ScBiAl2O6 (R3), +1.6% uniaxial strain along [1-100]
functional: B3LYP
calculated E_g: 4.6 eV

NbW3S3Se5 (Cm)
functional: RPBE
calculated E_g: 0.0 eV

Nb2S3Se, two-dimensional (2D) nanosheet, +2.4% biaxial strain in its plane
functional: GFN1-xTB (tight binding)
calculated E_g: 0.0 eV

tetragonal perovskite SrHfO3, -2.25% biaxial strain in the (001) plane
functional: HSEsol
calculated E_g: 5.7 eV
measured: unstrained SrHfO3 (cubic perovskite, Pm-3m): band gap 6.1 eV

Ta3IrSi4 (Pm)
functional: DFT-PBEsol
calculated E_g: 0.0 eV

Pb6Se5Te (P-6m2)
functional: revPBE
calculated E_g: 0.9 eV

Mg3ZnS2Se2 (I4/mmm), +2.25% uniaxial strain along [100]
functional: DFT (r2SCAN)
calculated E_g: 0.7 eV

LaGdO2S (P3m1)
functional: hybrid DFT (HSE06)
calculated E_g: 4.2 eV

PtTe (R-3m), +3% uniaxial strain along [1-100], other dimensions held
functional: DFT (LDA)
calculated E_g: 0.0 eV
measured: unstrained PtTe (R-3m): band gap 0 eV (a metal, no gap)

FeNiGe2 (Pmc21), -0.75% biaxial strain in the (001) plane
functional: DFT-PBEsol
calculated E_g: 0.0 eV

MgCdZnO3 (P3m1), -1.5% uniaxial strain along [1-100]
functional: PBE0
calculated E_g: 3.2 eV

Cs2Pb2Cl3I3 (P-4m2), at 6 GPa
functional: PBE+D3(BJ)
calculated E_g: 1.2 eV

ScNbO4 (Cmmm)
functional: DFT-PBEsol
calculated E_g: 2.1 eV
measured: ScNbO4 (monoclinic wolframite-type, P2/c): band gap 4.8 eV (powder, UV-vis diffuse reflectance)

RuCo2NiSi8 (Cmmm), at 5 GPa
functional: DFT-PBEsol
calculated E_g: 0.0 eV

PtPd2NiSi4 (Pm), +2% biaxial strain in the (001) plane, other dimensions held
functional: DFT-PBEsol
calculated E_g: 0.0 eV

trigonal Te (P3221), +1% uniaxial strain along [1-100]
functional: DFT (LDA)
calculated E_g: 0.0 eV
measured: unstrained Te (hexagonal, P3121): band gap 0.32 eV (electrical conductivity)